Simulation summary

DFT (PBEsol) run on monoclinic InGaO₃ [Cm, monoclinic], uniaxial strain ε = +1.6% along [001] finished: energy relative to the unstrained cell = 1.280 meV/atom, uniaxial stress, positive in tension = 2.174 GPa
PW91 run on gallium selenide, two-dimensional structure finished: ionization energy = 5.87 eV
DFT (PBE) run on trigonal ordered Ge₀.₂₅Si₀.₇₅ [P3m1, trigonal], (0001) in-plane biaxial strain of +2.4% (remark: without LO-TO splitting) finished: highest zone-center phonon = 463 cm⁻¹; vs expt.: Ge0.25Si0.75 (diamond-type random alloy, Fd-3m): highest zone-centre phonon 502 cm⁻¹ (film, 300 K, Raman scattering)
DFT (PBE) run on tetragonal ordered CsBr₀.₅I₀.₅ [P4/mmm, tetragonal] (remark: without LO-TO splitting) finished: highest zone-center phonon = 73 cm⁻¹
DFT (PBEsol) run on rhombohedral ordered In₀.₅Al₁.₅O₃ [R3, rhombohedral] finished: electron effective mass = 0.34 electron masses
PET-OMat-S (machine-learned potential) run on trigonal ordered K₀.₇₅Na₀.₂₅Ag₂ [P3m1, trigonal] finished: elastic constant C44 = 13.87 GPa
r²SCAN+rVV10 run on monoclinic ordered Sn₀.₇₅Ge₀.₂₅Se [Pm, monoclinic], (001) in-plane biaxial strain of -1% finished: longest distance from Sn to its first shell of neighbours = 2.801 Å, strain normal to the (001) plane = 0.489 %
DFT (PBE) run on orthorhombic Mg₁₄ZnIn [Amm2, orthorhombic] finished: formation energy = -0.02 eV per atom
GFN1-xTB (tight binding) run on diamond cubic Si [Fd-3m] finished: volume = 22.0 Å³ per atom; vs expt.: volume 20.02 Å³/atom (298 K, diffraction)
DFT (r2SCAN) run on orthorhombic ordered Ge₀.₃₇₅Si₀.₆₂₅ [Cmm2, orthorhombic], at a pressure of 6 GPa finished: volume = 19.8 Å³ per atom
LAK run on MoTi3NbN5 [I4mm] finished: density of states within about 0.2 eV of the Fermi level = 0.499 states/eV per atom
DFT (PBEsol) run on monoclinic TaSbO₅ [P2/m, monoclinic] finished: mean distance from the Sb site to its 6 nearest neighbours = 1.979 Å
DFT (PBEsol) run on hexagonal VSeTe [P-6m2, hexagonal] finished: magnetic moment = 0.26 μB per atom
DFT (PBEsol) run on cubic Li₂AuSb [F-43m, cubic], uniaxial strain ε = +1.6% along [111] finished: density of states within about 0.2 eV of the Fermi level = 0.083 states/eV per atom, energy relative to the unstrained cell = 1.451 meV/atom, uniaxial stress, positive in tension = 1.790 GPa
DFT (PBE) run on monoclinic TaNbO₅ [Pm, monoclinic], [001] axis strained by +2%, remaining dimensions unchanged (remark: doubtful) finished: electron effective mass = 0.70 electron masses
SevenNet-l3i5 (machine-learned potential) run on rhombohedral ordered In₀.₂Al₀.₈N [R-3m, rhombohedral] finished: volume = 9.3 Å³ per atom